We ran PBEsol+SOC on RuNO2F6 (Cmmm) (at 6 GPa) and found that its net spin moment is 0.30 Bohr magnetons per atom. When H4NiO2Br2 (C2/m) is calculated with r2SCAN, the net spin moment is 0.22 Bohr magnetons per atom. We ran LDA on VMgO3 (Cmcm) (biaxially strained by +1.6% in the (100) plane, cell otherwise fixed) and found that its net spin moment is 0.20 Bohr magnetons per atom. We ran PBEsol+SOC on Co4NiTi (F-43m) and found that its net spin moment is 0.90 Bohr magnetons per atom. We ran LDA on OsLaH6 (R-3m) (same cell size and shape as ThOsH6) and found that its net spin moment is 0.09 Bohr magnetons per atom. When Co4MnSc (F-43m) (same cell size and shape as YMnCo4) is calculated with LDA+U, the net spin moment is 1.39 Bohr magnetons per atom. We ran HSE06 on CoTe (P6_3/mmc) (same cell size and shape as CrTe) and found that its net spin moment is 1.50 Bohr magnetons per atom. We ran MVS on LiFeBa2 (R3m) (remark: not the ground state) and found that its net spin moment is 0.67 Bohr magnetons per atom. When MnCo2Al (Fm-3m) is measured, the saturation moment per atom is 1.002 μB (polycrystal, 4.2 K, magnetisation at 70 kOe). We ran PBEsol+SOC on MnCo2Al (Fm-3m) and found that its net spin moment is 1.00 Bohr magnetons per atom. Measurements on FePd (disordered fcc, Fm-3m) find a saturation moment per atom of 1.5 μB (298 K, atomically disordered). We ran BEEF-vdW on FePd (Fddd) and found that its net spin moment is 1.66 Bohr magnetons per atom. We ran PBEsol+SOC on Cs2KMoBr3F3 (Fmm2) and found that its net spin moment is 0.30 Bohr magnetons per atom. We ran r2SCAN+rVV10 on Zr4CoAg (P4/mmm) and found that its net spin moment is 0.18 Bohr magnetons per atom. When GaMn2Ti (Fm-3m) (same cell size and shape as WMn2Ga) is calculated with r2SCAN (remark: doubtful), the net spin moment is 1.19 Bohr magnetons per atom. When Mo3VS2Se6 (P3m1) is calculated with r2SCAN+D3(BJ), the net spin moment is 0.08 Bohr magnetons per atom. When CrN (P-62m) is calculated with r2SCAN-L, the net spin moment is 0.56 Bohr magnetons per atom. We ran r2SCAN-L on PdNi2O4 (Cmmm) and found that its net spin moment is 0.00 Bohr magnetons per atom. We ran r2SCAN on Bi2Mn2Ba (I4/mmm) (pressurized to 2 GPa) and found that its net spin moment is 0.00 Bohr magnetons per atom. When CrTa3 (Pm-3n) is calculated with r2SCAN, the net spin moment is 0.50 Bohr magnetons per atom. We ran PBEsol on CoCsS2 (Immm) (uniaxial [001] strain of -2.4%) and found that its net spin moment is 0.15 Bohr magnetons per atom. We ran HSE06 on VNbMnO6 (P1) and found that its net spin moment is 0.56 Bohr magnetons per atom. When Mn2CaP2 (P-3m1) (uniaxial [0001] strain of -1.5%) is calculated with r2SCAN+SOC, the net spin moment is 1.21 Bohr magnetons per atom. As measured, unstrained AlFeCo2 (Heusler, Fm-3m) has a saturation moment per atom of 1.3 μB. When AlFeCo2 (Fm-3m) ((001) biaxial strain, ε = -3%) is calculated with HSE06, the net spin moment is 1.25 Bohr magnetons per atom. When tetragonal rutile VO2 is calculated with BEEF-vdW, the net spin moment is 0.33 Bohr magnetons per atom. We ran LDA on CuCo2Ti3 (P4/mmm) and found that its net spin moment is 0.00 Bohr magnetons per atom. We ran HSE12s on CaCo2O6 (P-31m) (+0.75% uniaxial strain along [11-20]) and found that its net spin moment is 0.44 Bohr magnetons per atom. We ran PBEsol on TaTiO4 (I4_1md) and found that its net spin moment is 0.13 Bohr magnetons per atom. We ran r2SCAN+D3(BJ) on MoTiReS6 (P3m1) and found that its net spin moment is 0.07 Bohr magnetons per atom. We ran PBEsol on Sn4GaZnRu6 (P6/mmm) and found that its net spin moment is 0.20 Bohr magnetons per atom. As measured, unstrained Ni0.5Pt0.5 (alloy, Fm-3m) has a saturation moment per atom of 0.22 μB (average moment per atom). When NiPt (R-3m) ((11-20) biaxial strain, ε = +0.5%) is calculated with r2SCAN+rVV10, the net spin moment is 0.56 Bohr magnetons per atom. When Co2TiGe (Fm-3m) is measured, the net moment is 0.497 μB/atom (roughly, at 2 K, by SQUID magnetometry, on a polycrystal). When Heusler Co2TiGe is calculated with mTASK, the net spin moment is 0.50 Bohr magnetons per atom. When NiMg3O4 (Pm-3m) is calculated with PBEsol+SOC, the net spin moment is 0.00 Bohr magnetons per atom. We ran rSCAN on Ni2PtRuGe2 (P4mm) and found that its net spin moment is 0.16 Bohr magnetons per atom.